According to HSE06, Ge2PbSi2 in No. 160 has a computed Eg of 0.00 eV. According to QSGW, Ruddlesden-Popper dibarium stannate (uniaxial strain ∥ [001]: +1%) has a computed Eg of 5.63 eV. At the r²SCAN+rVV10 level, FeTa5 in No. 123 (+2.4% biaxial strain in (100), no Poisson relaxation) shows a computed Eg of 0.00 eV. At the MS2 level, BInN2 in No. 115 (under an applied pressure of 1.5 GPa) shows a computed Eg of 0.96 eV. At the r2SCAN level, Ba2O6SbSc in No. 225 (ε_biax = +1.5% in the (001) plane) shows a computed Eg of 3.98 eV. Measurements on unstrained Ba2O6SbSc (Fm-3m) find a band gap of 4.2 eV (powder, diffuse reflectance). According to HSE06, LiCdP in R-3m has a computed Eg of 1.58 eV. In experiments on LiCdP (half-Heusler, F-43m), the band gap is 1.3 eV. According to PBE0, BaO7Si2Zr in No. 5 has a computed Eg of 6.86 eV. According to PBEsol, Ag2GeS2Te in No. 44 has a computed Eg of 0.00 eV. At the HISS level, TaMoC2 in P-6 shows a computed Eg of 0.00 eV. According to HISS, ordered Si0.5Ge0.5 in No. 115 has a computed Eg of 1.19 eV. When Si0.5Ge0.5 (alloy, amorphous) is measured, the optical gap is 1.43 eV (film, hydrogenated a-Si,Ge:H, about 50 at.% Ge, magnetron sputtered, Tauc plot). According to B3PW91, Br2HY in No. 194 (ε_biax = +1.2% in the (0001) plane) has a computed Eg of 4.93 eV. According to HSE06, Pt8Re in No. 139 has a computed Eg of 0.00 eV. At the GW (G0W0@r²SCAN) level, Ga4NP3 in No. 186 shows a computed Eg of 1.32 eV. According to PBEsol+DMFT, Rh3V in No. 221 (uniaxial strain ∥ [111]: +1.5%) has a computed Eg of 0.00 eV. At the r2SCAN level, NbScSn in No. 129 (constrained to the ScNbGe lattice) shows a computed Eg of 0.00 eV. According to GW (G0W0@PBE), cadmium diphosphide in No. 33 (uniaxial strain ∥ [010]: -1%) has a computed Eg of 2.00 eV. As measured, unstrained CdP2 (phase not stated) has a band gap of 1.93 eV (approximate). At the PBEsol level, Bi2ScO4F in C2/m shows a computed Eg of 2.35 eV. According to r2SCAN, Ca4PbTe5 in No. 139 (sheared by +3.6% between the [100] and [001] axes) has a computed Eg of 1.60 eV. At the HSE06 level, pucherite (bismuth vanadium tetraoxide) shows a computed Eg of 3.74 eV. At the LDA (VWN) level, alpha-PbO2-type GeO2 in Pbcn (+1.5% shear strain between [010] and [100]) shows a computed Eg of 2.03 eV. Measurements on unstrained GeO2 (rutile, P42/mnm) find an optical gap of 5.35 eV (direct-allowed transition). According to rVV10, In2S2Te in No. 160 has a computed Eg of 0.00 eV. According to HSE06, KNaTl2Cl4 in P2/m has a computed Eg of 4.13 eV. At the HSE06 level, AlBeInSe4 in No. 82 shows a computed Eg of 2.55 eV. According to HISS, CaRhAl in P-62m has a computed Eg of 0.00 eV.